DFT results

DFT (PBE) run on tetragonal rutile vanadium(IV) oxide finished: density ρ = 4.564 g/cm^3, mean nearest-neighbour distance = 1.931 Å, lattice parameter along the a axis = 4.601 Å, unit-cell parameter c = 2.851 Å, mean bond length between the V site and its 6 nearest neighbours = 1.938 Å; vs observed: density = 4.67 g/cm³ (rutile), a = 4.556, c = 2.86 Å (rutile, high-temperature form)
DFT (r2SCAN) run on ScLaBiFeO₆ (No. 146) (remark: not the ground state) finished: average volume per atom = 12.9 Å³/atom
hybrid DFT (HSE06) run on Pb₅SnSe₆ (No. 10), +1.6% (010) biaxial strain, out-of-plane dimension fixed finished: calculated band gap E_g = 0.50 eV
rVV10 run on HfV (No. 187), in the unit cell of TiV finished: density of electronic states g(E) within roughly 0.2 eV on either side of the Fermi level = 1.558 states/eV per atom, mean Fermi speed = 2.606 10⁵ m/s
DFT (PBE) run on LaNi₂Si₂ (No. 139), in the unit cell of LaNi₂Ge₂ finished: density of electronic states g(E) within roughly 0.2 eV on either side of the Fermi level = 0.785 states/eV per atom
DFT (PBEsol) run on Mn4N (Pm-3m) finished: lattice parameter along the a axis = 3.685 Å, density ρ = 7.756 g/cm^3, mean nearest-neighbour distance = 1.995 Å; vs observed: a = 3.857 Å (perovskite), density = 6.789 g/cm³ (X-ray density)
PET-OMat-S (machine-learned potential) run on ZrNbZn₂ (No. 38) finished: compression modulus = 110 GPa
DFT (PBEsol) run on TiSe (titanium(II) selenide) (No. 194), (0001) in-plane biaxial strain of -1.2% finished: lattice strain Δd/d_0 of the (0001) planes = 0.865 %
PBE+D3(BJ) run on Bi₂Se₃ (bismuth triselenide) (No. 62), (010) in-plane biaxial strain of -3% finished: lattice parameter along the a axis = 11.30 Å, b = 4.218 Å, unit-cell parameter c = 11.08 Å, density ρ = 8.242 g/cm^3, mean nearest-neighbour distance = 2.816 Å, shortest bond length from Bi to its first coordination sphere = 2.761 Å; vs observed: Bi2Se3 (Pnma): a = 11.83, b = 4.09, c = 11.62 Å (diffraction, on the paper's own axes); unstrained Bi2Se3 (R-3m): density = 7.27 g/cm³ (solid at its melting point)
DFT (PBEsol) run on Al₄SbPAs₂ (No. 6), (001) in-plane biaxial strain of -1% finished: calculated minimum direct energy gap = 0.512 eV
PET-MAD-S 1.6 (machine-learned potential) run on BaHfNCl (No. 160) (remark: without LO-TO splitting) finished: highest Γ-point phonon frequency = 488 cm⁻¹
DFT (PBEsol) run on antiperovskite Sc3InN (Pm-3m) finished: lattice parameter along the a axis = 4.416 Å, density ρ = 5.083 g/cm^3, mean nearest-neighbour distance = 2.391 Å, shortest bond length from In to its first coordination sphere = 3.123 Å, longest In–X distance (X = first-shell neighbor) = 3.123 Å; vs observed: a = 4.45 Å (powder)
LAK run on In₂PAs (No. 156) finished: average volume per atom = 28.3 Å³/atom
DFT (r2SCAN) run on TiNbMo₄ (No. 10) finished: lattice parameter along the a axis = 2.801 Å, b = 4.454 Å, unit-cell parameter c = 7.708 Å, density ρ = 9.059 g/cm^3, mean nearest-neighbour distance = 2.707 Å, β (conventional cell) = 90.03 °
DFT (PBEsol) run on Li₂CoMn₃O₈ (No. 160), (0001) in-plane biaxial strain of +1% finished: maximum spin magnetic moment on a single atom = 2.403 Bohr magnetons, E_strain = 1.799 meV per atom, average of the two in-plane principal stresses (tension taken as positive) = 3.095 GPa
DFT (LDA) run on anhydrite (calcium sulphate) (No. 63), -1.6% uniaxial strain parallel to [100] finished: average volume per atom = 12.1 Å³/atom; vs observed: unstrained CaSO4 (Cmcm): volume = 12.73 Å³/atom (diffraction)